Crystal, Space group, Case, Method, Remark, Volume [Å³ per atom], lab value
ordered MgHf₀.₅Zr₀.₅RhGa, P4̄m2, ordered P4̄m2 structure with 100% unlike-atom pairs, PET-MAD-S 1.6 (machine-learned potential), -, 17, -
CuHf₃, P4/mmm, -, r2SCAN+rVV10, -, 19, -
Na₂AgCl₃, P3̄m1, -, r²SCAN, -, 22, -
Pd₃Y₂Mg, P4/mmm, -, PBEsol, -, 19, -
In6AlSb7, R3m, -1% uniaxial strain along [0001], PET-OMAD-S (machine-learned potential), -, 34, -
Cu2AuTe6, P-31m, -, OFR2, -, 24, -
Mo₃HfSe₂Te₆, P3m1, -, rev-vdW-DF2, -, 25, -
TaFePb₂O₆, P4/mmm, under biaxial strain of -3.6% in the (110) plane, PBEsol, not the ground state; doubtful, 12, -
C₈H₁₄O₄, P1, under biaxial strain of -0.5% in the (010) plane, MACE-MPA-0+D3(BJ) (machine-learned potential), doubtful: it relaxed to a cell whose proportions differ from the given one's by over 8%, 9, "unstrained C8H14O4 (P1): volume = 8.53 Å³/atom (296 K, diffraction)"
ordered Zn₂S₀.₅Se₀.₅Po, I4̄2m, -, PET-MAD-S 1.6 (machine-learned potential), -, 26, -
Ag3VS3Te, R3m, -, SevenNet-l3i5 (machine-learned potential), -, 29, -
C16H14IN3S2, P1, at 3 GPa, r2SCAN+D3(BJ), -, 10, -
IrBaF₆, R3̄m, +1.5% uniaxial strain parallel to [112̄0], SevenNet-0 (machine-learned potential), -, 16, "unstrained IrBaF6 (R-3): volume = 14.38 Å³/atom (293 K, diffraction)"
SnMg₆SiNF, F4̄3m, -1.6% uniaxial strain parallel to [111], PET-MAD-S 1.6 (machine-learned potential), -, 16, -
PdMnP, Pmmn, 90° spin-spiral state, PBEsol, -, 13, -
Pt2AgS4, P2/m, -, PBEsol, -, 19, -
Co₈Ir, I4/mmm, under 8 GPa pressure, PBEsol, -, 11, -
TiCu₃Nb₂, P6₃/mmc, -, PBEsol, -, 14, -
Mo₃CrV₈, C2/m, under biaxial strain of +1% in the (100) plane, r²SCAN, -, 14, -
FeGe4O4, Ibam, -, r2SCAN+rVV10, doubtful: two programs disagree under rev-vdW-DF2, 15, -
NiCoPdV, Pmmm, -, LDA, -, 11, -
Ba2HfMoO6, Fm-3m, -, SevenNet-0 (machine-learned potential), -, 15, -
Mg2LaBiO6, R3, R3 order with 50% unlike pairs, MACE-MPA-0 (machine-learned potential), -, 13, -
Al₄NP₂As, P3m1, -, MACE-MPA-0 (machine-learned potential), -, 19, -
BiY₃O₆, R3̄, -, MACE-MPA-0 (machine-learned potential), -, 16, -
Tl2Al3P3S3, Pmm2, -, PBEsol, -, 23, -
wurtzite InAs, P63mc, +0.8% biaxial strain in the (10-10) plane, PBEsol, -, 28, unstrained InAs (F-43m): volume = 27.79 Å³/atom (diffraction)
AuPd, R3̄m, under biaxial strain of -1.5% in the (112̄0) plane, PBEsol, -, 16, -
Ag12Sn2BiPb, I4/mmm, -, MACE-MPA-0 (machine-learned potential), -, 20, -
SiH₂Br₂, C2/c, under 6 GPa pressure, PET-OMat-S+D3(BJ) (machine-learned potential), -, 16, -
Zn₂Pt₃V, P4/mmm, under biaxial strain of +0.8% in the (001) plane, SevenNet-l3i5 (machine-learned potential), -, 15, -
Pt₇Ti, I4/mmm, -, PET-OMat-S (machine-learned potential), -, 15, -